Computed values

When CsTaCl6 (cesium tantalum chloride) (C2/c) is calculated with rev-vdW-DF2, the volume is 28.5 Å³/atom. We ran r²SCAN+rVV10 on RbBi2CuSe3S (Cmcm) and found that its net moment is 0.00 μB/atom. When MnO2 (manganese oxide) (I4/m) is calculated with HSE06, the computed least direct gap is 3.15 eV and the density is 4.34 g/cm³. Experimentally, it has a density of 4.21 g/cm³ (α). Experimentally, MnO2 (P42/mnm) has a band gap of 0.26 eV (powder). When EuBr2 (europium bromide) (Fm-3m) is calculated with r²SCAN+rVV10, the net moment is 2.33 μB/atom. We ran r2SCAN on NbC (niobium carbide) (P-6m2) and found that its shear modulus is 130 GPa and its Young's modulus is 336 GPa. When NbC (Fm-3m) is measured, the shear modulus is 167 GPa (average shear modulus) and the Young's modulus is 580 GPa. We ran r2SCAN on AgMgO2 (silver magnesium oxide) (I4/mcm) and found that its largest atomic moment is 0.19 μB, its magnetisation is 0.00 T and its lead of parallel spins over the best other order is -11 meV per magnetic atom. We ran r2SCAN on CaNi2Si3 (calcium nickel silicide) (I4/mmm) and found that its volume is 15.3 Å³/atom. We ran r2SCAN on Mn6Fe3Sb8 (manganese iron antimonide) (C2) and found that its density is 7.17 g/cm³, its energy above competing phases is 84 meV/atom, its cohesive energy is 3.24 eV/atom and its states at Fermi level is 0.53 per eV per atom. We ran r²SCAN+U on CaFeO2 (calcium iron oxide) (P4/mmm) and found that its volume is 12.4 Å³/atom. In experiments on CaFeO2 (P4/mmm), the volume is 12.69 Å³/atom (diffraction). We ran r²SCANh on Li2ZnI4 (lithium zinc iodide) (I-4) and found that its net moment is 0.00 μB/atom. We ran r2SCAN on NaInSe2 (P63/mmc) and found that its net moment is 0.00 μB/atom. We ran r²SCAN+rVV10 on NaScZr2Se6 (sodium scandium zirconium selenide) (P-31m) and found that its net moment is 0.00 μB/atom. When inverse trirutile Cr2WO6 (P42/mnm) is calculated with r²SCAN+U+rVV10, the largest atomic moment is 2.39 μB, the magnetisation is 0.00 T and the lead of parallel spins over the best other order is -11 meV per magnetic atom. Experimentally, it has an ordered moment of 2.14 μB (for Cr, 4.2 K). We ran r2SCAN on LiAgO2 (lithium silver oxide) (Pmmm) and found that its volume is 12.1 Å³/atom. We ran r2SCAN on CsCrAs (cesium chromium arsenide) (P4/nmm) and found that its density is 3.67 g/cm³, its cohesive energy is 2.79 eV/atom and its states at Fermi level is 0.403 per eV per atom. We ran r²SCAN+U on MnPd3O4 (P-43n) and found that its energy of formation is -0.97 eV/atom.